Computed values

[r2SCAN+rVV10] Cs2HAsO4·2H2O in P21/c, no. 14: average volume per atom = 13.9 Å^3/atom [observed: volume = 14.18 Å³/atom (100 K, diffraction)]
[r2SCAN, from the optical spectrum] magnesium palladium arsenide (MgPdAs) in F-43m, no. 216: Drude plasma frequency = 5.93 eV
[PBEsol] indium antimonide (In5Sb) in C2/m, no. 12: logarithmic average phonon frequency ω_log = 6.1 meV, clean-limit London penetration depth = 37 nm, clean-limit coherence length = 222 nm, spread of SC gap Δ(k) over the FS = 37 %, twice the first moment of the Eliashberg function α²F(ω) = 61 meV², depairing current density Jd of the defect-free crystal = 34 MA/cm²
[r2SCAN] vanadium carbide (V2C) in P-3m1, no. 164: ρ_calc = 5.86 g cm⁻³, decomposition energy ΔEd (compound minus competing phases) = 12 meV atom⁻¹, cohesive energy (E_coh) = 6.21 eV atom⁻¹, DOS at the Fermi level = 0.35 per eV per atom [observed: density = 5.75 g/cm³ (Mo2C type, x-ray)]
[a learned potential, Reuss's bound at 300 K, on a structure that the potential relaxed and DFT didn't] barium palladium germanide (Ba2Pd3Ge5) in Ibam, no. 72: Reuss bulk modulus at room temperature from a machine-learning interatomic potential = 76.6 GPa
[HSE06 with spin-orbit coupling] Bi3TeI7 in P3m1, no. 156: difference between the minimum direct gap and the fundamental gap (HSE06+SOC) = 0.11 eV, valence-band-edge valley splitting calculated with HSE06 = 24 meV
[PBEsol] intermetallic CaMg2PdAg2 in P-3m1, no. 164: average volume per atom = 19.0 Å^3/atom
[PBEsol] LuUC2 in R-3m: mean linear thermal expansion coefficient at room temperature (full QHA, PBEsol) = 5.3 ppm/K, magnitude ratio of negative to positive mode contributions to the CTE at room temperature (PBEsol) = 0.0 %